DFT results

## zinc-blende gallium antimonide (F-43m, No. 216), (110) surface plane, thickness t = 4.4 Å
PBE+D3 results
E_vac − E_CBM: 3.91 eV
experiment: electron affinity 4.06 eV (single crystal, (110) face, photoelectric threshold minus gap)

## Pd (Fd-3m), (001) surface, 8.4 Å film
DFT (r2SCAN) results
E_surf: 1.63 J m-2
experiment: Pd (fcc, Fm-3m): mean surface energy 2.1 J/m²

## silver tetrafluoroaurate (I4/mcm, No. 140), neutral silver antisite on the gold site, cell size N_atoms = 24
vdW-DF-cx results
theoretical max. energy gap near EF: 1.098 eV
theoretical HOMO-LUMO gap: 0.090 eV

## GaAl2N3 (P-3m1), neutral N interstitial, 24-atom cell
DFT (PBEsol) results
total spin magnetic moment of the cell: 1 Bohr magnetons
largest on-site spin moment: 0.139 Bohr magnetons

## rhombohedral bismuth (R-3m, No. 166), (11-20) surface plane, thickness t = 9.0 Å
PET-OMat-S (machine-learned potential) results
E_surf: 0.33 J m-2
experiment: Bi (phase not stated): mean surface energy 0.5 J/m² (513 K)

## yttrium chloride (C2/m, No. 12)
MACE-MPA-0+D3(BJ) (machine-learned potential) results
volume: 30.4 Å³/atom
experiment: volume 31.05 Å³/atom (diffraction)

## Ta3Ti2C5 (C2/m)
DFT (LDA) results
density of electronic states g(E) within roughly 0.4 eV on either side of the Fermi level: 0.301 states/eV per atom

## thorium digermanide (Cmmm, No. 65)
r²SCAN+D3(BJ)-ATM results
density of electronic states g(E) within roughly 0.2 eV on either side of the Fermi level: 0.332 states/eV per atom

## niobium phosphide (I41md, No. 109), neutral hydrogen interstitial, 36-atom supercell, P-rich conditions
optB88-vdW results
remark: doubtful: it includes the strain energy of another functional's geometry
E_form: -0.21 eV

## Sn3S2Se4 (Cm, No. 8), nanosheet, 2L
r²SCAN+D3(BJ) results
remark: doubtful
valence band maximum below the vacuum level: 6.16 eV

## CsLiBr2 (P4/nmm)
PET-MAD-S 1.6 (machine-learned potential) results
volume: 33.3 Å³/atom

## ScHf5 (P-62m, No. 189), (10-10) surface plane, thickness t = 19.1 Å
DFT (r2SCAN) results
WF: 3.26 eV

## SrCa3Zn2N4 (Amm2, No. 38)
DFT (PBEsol) results
remark: doubtful
one-third of the trace of the high-frequency dielectric tensor: 6.500
n_avg (long-wavelength limit, mean over directions): 2.550

## ZnHgSeTe (R3m, No. 160)
PET-OMAD-S (machine-learned potential) results
ΔHf: -0.29 eV/atom

## Ba2HfPbO6 (P4/mmm, No. 123)
DFT (r2SCAN) results
volume: 15.1 Å³/atom

## MnP-type platinum silicide, (001) surface plane, thickness t = 11.9 Å
SevenNet-l3i5 (machine-learned potential) results
E_surf: 1.29 J m-2

## In3PAs2 (I-4m2, No. 119), (100) surface plane, thickness t = 8.5 Å
revTPSS results
E_vac − E_CBM: 3.93 eV

## Hf2VCN2 (Imm2), (010) surface, 4.4 Å film
r²SCAN+rVV10 results
remark: not the ground state; doubtful
WF: 2.71 eV

## Co3NiSi8 (I4/mmm, No. 139), neutral silicon antisite on the cobalt site (site 2 of 2), cell size N_atoms = 24
DFT (LDA) results
density of electronic states g(E) within roughly 0.4 eV on either side of the Fermi level: 0.276 states/eV per atom

## TaNbN (P31m, No. 157), neutral missing niobium atom, 27-atom supercell, elemental reference states
DFT (r2SCAN) results
E_form: 2.90 eV

## hafnium monosilicide, (100) slab, thickness ≈ 14 Å
DFT (PBE) results
unit-cell edge length a: 3.794 Å
unit-cell edge length b: 5.247 Å
average distance from each atom to its closest neighbor: 2.570 Å
vertical height h between the lowest and highest atoms: 12.14 Å

## TiWCP (P-6m2, No. 187), neutral missing phosphorus atom (next to 6 Ti), cell size N_atoms = 32
DFT (PBE) results
average nearest-neighbor outward relaxation at the defect site: 0.033 Å
maximum host-atom displacement Δr_max: 0.035 Å

## BC8 silicon, (001) surface plane, 6.7 Å layer with hydrogen surface passivation
HSE03 results
E_vac − E_CBM: 3.42 eV

## WMoN2 (P63/mmc, No. 194), neutral missing molybdenum atom, 32-atom supercell, elemental reference states
DFT (PBEsol) results
E_form: 0.71 eV